- orthorhombic tridymite (silicon dioxide) in C2221, orthorhombic, +1% uniaxial strain parallel to [001]: Tersoff (force field) volume 15.8 Å³/atom; vs observed: unstrained SiO2 (C2221): volume 15.08 Å³/atom (diffraction)
- CdSn3S4 (cadmium tin sulfide) in P4mm, tetragonal, P = 4 GPa: DFT-LDA density of states within about 0.2 eV of the Fermi level 0.262 states/eV per atom